We ran rVV10 on C28H20N2O2S2 (P2_1/c) (under 1.5 GPa) (remark: without LO-TO splitting) and found that its highest optical phonon frequency at Γ is 3181 cm^-1. When MgHg6Se5Te2 (R3m) is calculated with PET-OMat-S (machine-learned potential) (remark: without LO-TO splitting), the highest optical phonon frequency at Γ is 286 cm^-1. We ran optB88-vdW on TaPt (Pmma) (remark: without LO-TO splitting) and found that its highest optical phonon frequency at Γ is 173 cm^-1. We ran PET-MAD-S 1.6 (machine-learned potential) on delta-U2Ti (remark: without LO-TO splitting) and found that its highest optical phonon frequency at Γ is 153 cm^-1. We ran DFT-PBEsol on FeGa2Al6 (P-62m) (remark: without LO-TO splitting) and found that its highest optical phonon frequency at Γ is 324 cm^-1. When V2ReAl (P4_2/mmc) is calculated with PET-OMat-S (machine-learned potential) (remark: without LO-TO splitting), the highest optical phonon frequency at Γ is 384 cm^-1. When Rh2Ga2Ge (P-3m1) is calculated with MACE-MPA-0 (machine-learned potential) (remark: without LO-TO splitting), the highest optical phonon frequency at Γ is 217 cm^-1. When C5H3ClN2O2 (P1) (at 4 GPa) is calculated with r²SCAN+D3(BJ) (remark: without LO-TO splitting), the highest optical phonon frequency at Γ is 3256 cm^-1. We ran DFT-r2SCAN on HfWZr2Si4 (Pmm2) (remark: without LO-TO splitting) and found that its highest optical phonon frequency at Γ is 390 cm^-1. When Ga4PAsBiSb (Pm) is calculated with PET-MAD-S 1.6 (machine-learned potential) (remark: without LO-TO splitting), the highest optical phonon frequency at Γ is 340 cm^-1. When Sn6SSe2Te3 (C2/m) is calculated with PET-MAD-S 1.6 (machine-learned potential) (remark: without LO-TO splitting), the highest optical phonon frequency at Γ is 147 cm^-1. When YAuO2 (P6_3/mmc) (under biaxial strain of +1% in the (0001) plane) is calculated with DFT-PBEsol (remark: without LO-TO splitting), the highest optical phonon frequency at Γ is 682 cm^-1. When Co3Pt3Cu (Cm) is calculated with PET-OMat-S (machine-learned potential) (remark: without LO-TO splitting), the highest optical phonon frequency at Γ is 230 cm^-1. When LiNaSO4 (I-4) is calculated with DFT-PBEsol (remark: without LO-TO splitting), the highest optical phonon frequency at Γ is 1072 cm^-1. We ran r²SCAN+D3(BJ) on C28H22O2S4 (P2_1/c) (under 1.5 GPa) (remark: without LO-TO splitting) and found that its highest optical phonon frequency at Γ is 3254 cm^-1. When SiGe (P-6m2) ((10-10)-plane biaxial strain: +1.5%, cell clamped out of plane) is calculated with Tersoff (force field) (remark: without LO-TO splitting), the highest optical phonon frequency at Γ is 480 cm^-1. Experimentally, Si0.5Ge0.5 (diamond-type random alloy, Fd-3m) has a highest zone-centre phonon of 490 cm⁻¹ (film, 300 K, Raman scattering). We ran PET-OMAD-S (machine-learned potential) on YPd2Zn (R-3m) (remark: without LO-TO splitting) and found that its highest optical phonon frequency at Γ is 200 cm^-1. When Ti2CrN (P63/mmc) is calculated with PET-OMat-S (machine-learned potential) (remark: without LO-TO splitting), the highest optical phonon frequency at Γ is 547 cm^-1. We ran PET-MAD-S 1.6 (machine-learned potential) on Ti2Pt3 (Immm) (remark: without LO-TO splitting) and found that its highest optical phonon frequency at Γ is 273 cm^-1. We ran MEAM (force field) on MnFe3 (R-3m) (remark: without LO-TO splitting) and found that its highest optical phonon frequency at Γ is 277 cm^-1. When BaRu2BiP (I4mm) is calculated with DFT-PBEsol (remark: without LO-TO splitting), the highest optical phonon frequency at Γ is 371 cm^-1. We ran DFT-HSE06 on Ba2Mo2PO5 (P4/mmm) (remark: without LO-TO splitting) and found that its highest optical phonon frequency at Γ is 491 cm^-1. When In5AlP5Bi (P3m1) is calculated with PET-OMAD-S (machine-learned potential) (remark: without LO-TO splitting), the highest optical phonon frequency at Γ is 427 cm^-1. We ran DFT-PBEsol on Hg2MgO3 (Cmc2_1) (remark: without LO-TO splitting) and found that its highest optical phonon frequency at Γ is 558 cm^-1.